Simulation summary

When Al$_3$P$_2$As (P3m1, no. 156) is calculated with SevenNet-l3i5 (machine-learned potential), the volume is 21.6 Å^3/atom.

When a substitutional Ni impurity at the Fe site (NiFe) in CrFeB$_4$ (chromium iron boride) (P$\bar{6}$m2, no. 187) (1 out of 4) is calculated with GGA-PBEsol, the energy of substitution is 0.92 eV.

When the (11$\bar{2}$0) surface of BiCu intermetallic (P6$_3$/mmc, no. 194) (thickness t = 6.6 Å) is calculated with GGA-PBE, the work function is 4.32 eV.

When neutral Al on the Cu site (AlCu) (site 1 of 3) in η2-AlCu (30-site supercell, μ_Al at the Al-rich limit) is calculated with GGA-PBE, the formation enthalpy is 0.52 eV.

We ran GGA-PBEsol on the (110) surface of FeCoPd (I4mm) (3.9 Å film) and found that its density of states within about 0.2 eV of the Fermi energy is 1.161 states/eV per atom, its spin polarisation in the vicinity of the Fermi level is -70.44 % and its maximum spin magnetic moment on a single atom is 2.997 Bohr magnetons.

We ran GGA-PBE on TaNb$_3$N$_4$ (tantalum niobium nitride) (P$\bar{6}$m2, no. 187) and found that its unit-cell parameter a is 2.979 Å, its cell length c is 11.16 Å, its volumetric mass density is 9.980 g/cm³, its ⟨d$_{NN}$⟩ is 2.212 Å and its shortest nearest-neighbor distance is 2.211 Å.

We ran PET-MAD-S 1.6 (machine-learned potential) on TaNbP4 (Cm) and found that its VRH shear modulus G is 92.32 GPa, its Hill-averaged Young's modulus is 226.7 GPa, its ν$_{VRH}$ is 0.228, its longitudinal sound velocity v$_l$ (polycrystalline) is 6.176 km s⁻¹, its transverse elastic wave velocity in the polycrystal is 3.668 km s⁻¹ and its θ$_D$ from elastic constants is 479.5 K.

When the (001) surface of Co3Se4 (C2/m) (15.8 Å film) is calculated with MACE-MPA-0 (machine-learned potential), the surface energy γ is 0.88 J m⁻².

We ran r²SCAN on the (100) surface of CsAgF$_3$ (cesium silver fluoride) (I4/mcm, no. 140) (thickness t = 12.6 Å) and found that its work function is 6.39 eV.

When a (001) film of ZrGeO4 (about 10 Å thick, with Se for the outermost O) is calculated with PBE0@PBE, the valence band maximum below the vacuum level is 5.56 eV.

We ran r²SCAN+rVV10 on the SnGeN$_2$(010) surface (Ima2, no. 46) (thickness t = 11.5 Å) and found that its electron affinity (EA) is 3.74 eV.

When a neutral O monovacancy (VO) (next to 1 Al) in Al$_4$SnO$_8$ (aluminum tin oxide) (C2/m, no. 12) (supercell of 26 atoms) is calculated with r²SCAN, the computed widest band gap in the vicinity of the Fermi level is 2.651 eV and the computed HOMO-LUMO gap is 2.651 eV.

We ran PBE+D3(BJ) on Ga$_5$P$_3$NAs (Cm, no. 8) (remark: doubtful: the gap is so narrow that the bands may be inverted) and found that its CBM effective mass is 0.05 m₀.

We ran r²SCAN on the (100) surface of AgCuIn$_4$ intermetallic (I422, no. 97) (thickness t = 10.2 Å) and found that its work function is 4.07 eV.

When a neutral P self-interstitial ($\mathrm{P_{i}}$) in CaCuP (calcium copper phosphide) (P6$_3$/mmc, no. 194) (24-atom cell, chemical potentials of the pure elements) is calculated with PET-OMAD-S (machine-learned potential), the formation enthalpy is 1.63 eV.

We ran r²SCAN+D3(BJ) on the (100) surface of low cristobalite (SiO$_2$) (thickness t = 7.6 Å) (remark: doubtful: it includes the strain energy of another functional's geometry) and found that its surface energy γ is 0.61 J m⁻². In the lab, SiO2 (amorphous) shows a mean surface energy of 0.259 J/m² (296 K, surface enthalpy, dried precipitated silica gel, heat of solution calorimetry).

We ran revPBE on TiCrC$_2$ (titanium chromium carbide) (R$\bar{3}$m, no. 166) (remark: doubtful: the average over energy may be far from the value at the Fermi level itself, and can even change the other way) and found that its density of states within about 0.4 eV of the Fermi energy is 0.556 states/eV per atom.

We ran GGA-PBE on the Cd$_2$Zn$_3$S$_4$Se(11$\bar{2}$0) surface (R3m, no. 160) (thickness t = 4.0 Å) and found that its surface energy γ is 0.24 J m⁻².

We ran LDA on a neutral Mo monovacancy (VMo) in HfMoN$_2$ (hafnium molybdenum nitride) (P$\bar{6}$m2, no. 187) (32-atom cell, chemical potentials of the pure elements) (remark: doubtful: it includes the strain energy of another functional's geometry) and found that its formation enthalpy is 0.49 eV.

We ran WC on the (111) surface of SrH$_2$ (strontium hydride) (Fm$\bar{3}$m, no. 225) (thickness t = 10.2 Å) and found that its computed smallest direct gap is 2.806 eV.

We ran vdW-DF on a sheet of AlScO3 (P3m1) (1 layer) (remark: doubtful: it includes the strain energy of another functional's geometry) and found that its ΔH$_f$ is -3.25 eV per atom.

We ran PBEsol+D3 on a freestanding sheet of alpha-Bi$_2$Se$_3$ (2-layer slab) and found that its electron affinity (EA) is 4.95 eV.

We ran GGA-PBEsol on the (010) surface of CuInTe$_2$ (copper indium telluride) (C2/m, no. 12) (thickness t = 8.3 Å) and found that its computed E$_g$ is 0.00 eV. Experiment gives bulk CuInTe2 (I-42d) a band gap of 0.95 eV.

We ran RPBE on a substitutional B impurity at the C site ($\mathrm{B_{C}}$) (next to 6 V) in V$_3$WC$_4$ (vanadium tungsten carbide) (Pm$\bar{3}$m, no. 221) (6.25% B substitution) and found that its density of states within about 0.4 eV of the Fermi energy is 0.541 states/eV per atom.